compound & space group & case & measured & theory & calculated largest spacing between adjacent energy levels near the Fermi level [eV] & calculated HOMO-LUMO gap [eV] \\
\hline
In$_{2}$Ga$_{2}$Al$_{3}$N$_{7}$ & Cm & neutral Al$_{\mathrm{In}}$ (site 1 of 2), 28-atom cell & - & LAK & 2.535 & 2.535 \\
TiRuO$_{3}$ & P2$_{1}$/m & Sn$_{\mathrm{Ti}}$, 1 in 8 & - & LDA+U & 0.734 & 0.734 \\
MgZn$_{3}$O$_{4}$ & I4/mmm & - & MgZn3O4 (alloy, P63mc): band gap 3.83 eV (film, optical absorption) & HSE06 & 3.157 & 3.157 \\
Sr$_{3}$SiO$_{5}$ & P4/ncc & Ca$_{\mathrm{Sr}}$ (6-fold site), 1 in 12 & - & HSE06 & 5.536 & 5.536 \\